- CoCu4In (F-43m, cubic), (001) biaxial strain, ε = +0.8%: DFT (r2SCAN) (remark: doubtful: the cells may be in different spin or electronic states, so their differences needn't come from the stated change) volume 13.3 Å³ per atom
- Mn2Fe5Pd (Imm2): SevenNet-0 (machine-learned potential) (remark: not the ground state) volume 12.1 Å³ per atom
- La3Pt3InGaSn (Pm, monoclinic), (100) biaxial strain, ε = -3%: hybrid DFT (HSE06) volume 22.4 Å³ per atom
- ordered Cs2Rb2Zn0.5Hg0.5Bi2 (C2/m, monoclinic): DFT (PBEsol) volume 52.0 Å³ per atom
- BaZnO2 (P3121): DFT (r2SCAN) volume 16.8 Å³ per atom [lab value: volume = 16.84 Å³/atom (diffraction)]
- InAl5As3Bi3 (P3m1, trigonal): MACE-MPA-0 (machine-learned potential) volume 29.2 Å³ per atom
- CuMoO4-III, (001) biaxial strain, ε = +2%: DFT (PBEsol) (remark: doubtful) volume 11.1 Å³ per atom [lab value: unstrained CuMoO4 (P-1): volume = 11.13 Å³/atom (diffraction)]
- ordered In0.2Ga0.8P0.8Sb0.2 (Imm2, orthorhombic), (001) biaxial strain, ε = -2%: DFT (r2SCAN) volume 22.2 Å³ per atom
- Cu6Sn2BiSb (P-6m2, hexagonal): DFT (r2SCAN) volume 18.3 Å³ per atom
- TaNb6WC4 (P3m1, trigonal), (0001) biaxial strain, ε = -0.5%: DFT (r2SCAN) volume 13.8 Å³ per atom
- NbS (P-6m2, hexagonal), (0001) biaxial strain, ε = +2.25%: PET-OMat-S (machine-learned potential) volume 16.3 Å³ per atom [lab value: unstrained NbS (P-6m2): volume = 15.55 Å³/atom (diffraction)]
- VMo2NbS8 (P2/m, monoclinic): DFT (r2SCAN) volume 17.7 Å³ per atom